Within HSE06, h-WO3 in No. 191 is found to have a calculated electronic band gap of 1.70 eV. When WO3 (hexagonal, P6/mmm) is measured, the band gap is 2.74 eV (nanostructure, UV-vis diffuse reflectance).
cubic InAs in No. 216 (-0.8% (001) biaxial strain) was studied in PET-OMAD-S+D3(BJ) (machine-learned potential), where its strain-induced change in total energy equals 0.811 meV/atom and its average in-plane stress (tensile positive) equals -0.578 GPa.
trigonal Cd2ZnS3 in No. 156 (lattice parameters set to Cd2ZnSe3 values) was studied in PBE0@PBE, where its calculated direct gap E_g,dir equals 2.440 eV.
Within WC, HfCoNi2Si4 in Pm (-2% uniaxial strain along [100]) is found to have a calculated electronic band gap of 0.00 eV.
monoclinic ordered In0.75Ga0.25As0.5Sb0.5 in No. 8 (-1.2% (010) biaxial strain) was studied in PBEsol, where its volume equals 29.3 Å^3/atom.
Within PBEsol, rhombohedral PbSnSSe in No. 160 is found to have a G_VRH of 32.17 GPa, an E_VRH of 81.32 GPa, a C11 of 97.87 GPa, a C12 of 29.52 GPa, a C13 of 44.76 GPa and a C33 of 82.83 GPa.
Within optB88-vdW, monoclinic NiCu3Al8 in No. 5 is found to have a density of states within about 0.4 eV of the Fermi energy of 0.366 states/eV per atom.
Within LDA, trigonal Sn2Pb4C3Ge3 in No. 156 is found to have a density of states within about 0.4 eV of the Fermi energy of 0.314 states/eV per atom.
Within PET-OMat-S (machine-learned potential), monoclinic HfTa3O8 in No. 12 (remark: without LO-TO splitting) is found to have a top zone-centre optical mode of 674 cm⁻¹.
Within PBE0, PbSi4C5 in I-4m2 is found to have a calculated direct gap E_g,dir of 2.393 eV.
Within WC, rhombohedral ordered Mg0.5Zn0.5O in No. 160 (+1% (0001) biaxial strain) is found to have a calculated direct gap E_g,dir of 1.558 eV. As measured, Mg0.5Zn0.5O (alloy, P63mc) has a band gap of 4.5 eV (film).
Within PBEsol, rhombohedral CaSc2ZrO6 in No. 155 is found to have a calculated electronic band gap of 3.13 eV.